compound  method  volume [Å^3/atom]  experiment
NaCl-type ScP  PBEsol  18  volume = 18.74 Å³/atom (diffraction)